DFT results

Crystal, Symmetry, Case, expt., Functional, Remark, Total magnetic moment per atom [μB/atom]
TiPTe3, -, sheet, -, DFT (LDA), doubtful, 0.14
LiYMn3O8, P3m1, -, -, PBE+U, -, 0.69
MnS, P6_3/mmc, -, -, DFT-PBE, not the ground state, 2.10
Heusler FeCo2Ge, Fm-3m, -, saturation moment per atom 1.385 μB (full-Heusler), DFT-PBE, -, 1.39
RuFe3N, C2, -, -, DFT-PBEsol, -, 1.32
PbMnCl6, Pmma, -, -, vdW-DF-cx, -, 0.49
PbGeMo2Te6, R3, (0001) plane strained biaxially by +1%, -, rev-vdW-DF2, -, 0.41
PbCo2CO, Fmmm, fixed BaCo2CO cell, -, RPBE, -, 0.06
FeSe, P6_3/mmc, uniaxial strain ε = -0.75% along [1-100], -, DFT (LDA), -, 0.78
TlCrTaO6, Ima2, -, -, DFT (r2SCAN), -, 0.00
L10 FeNi, P4/mmm, -2% biaxial strain in the (001) plane, "unstrained Fe0.5Ni0.5 (alloy, Fm-3m): saturation moment per atom 1.65 μB (magnetisation)", DFT-PBEsol, -, 1.53
CuCo2CrO4, C2/m, +0.5% biaxial strain in the (001) plane, -, DFT-PBEsol, -, 0.53